Computed values

DFT (PBEsol) gives SnSiO4 (space group Cmmm) ((001) biaxial strain, ε = +2.4%) an elastic strain energy of 13.37 meV per atom and a mean biaxial stress (tension positive) of 8.785 GPa.
DFT (PBEsol) predicts that In2Al2P3As (space group R3m) has an E_form of -0.34 eV/atom.
r2SCAN meta-GGA predicts that alpha-silicon nitride (space group P31c) ((11-20) biaxial strain, ε = +0.5%) has a calculated bandgap energy of 5.32 eV. In the lab, unstrained Si3N4 (P31c) shows an optical gap of 5.6 eV (powder, diffuse reflectance edge).
HSE06+D3(BJ) gives InGaPAs (space group P3m1) (4 GPa) a calculated bandgap energy of 0.91 eV.
optB88-vdW gives Sn3SiO8 (space group R-3) ((0001) biaxial strain, ε = +0.5%) a calculated minimum direct energy gap of 0.640 eV.
r2SCAN meta-GGA predicts that TaNb2BiO10 (space group Amm2) (in the TaNb2VO10 lattice) has a calculated minimum direct energy gap of 2.392 eV.
DFT (PBE) gives Hf6ZrN7 (space group C2/m) (+2.4% biaxial strain in (001), no Poisson relaxation) a density of states within about 0.4 eV of the Fermi energy of 0.338 states/eV per atom, an elastic strain energy of 24.93 meV per atom and a mean biaxial stress (tension positive) of 13.50 GPa.
r2SCAN meta-GGA predicts that CsKCl2 (space group Cmcm) has a density ρ of 2.812 g cm⁻³, a mean nearest-neighbour (NN) spacing of 3.156 angstrom, an a-axis length of 4.337 angstrom, a lattice parameter b of 21.82 angstrom, a unit-cell edge length c of 6.064 angstrom and an avg. NN distance at the K site (5 neighbors) of 3.049 angstrom.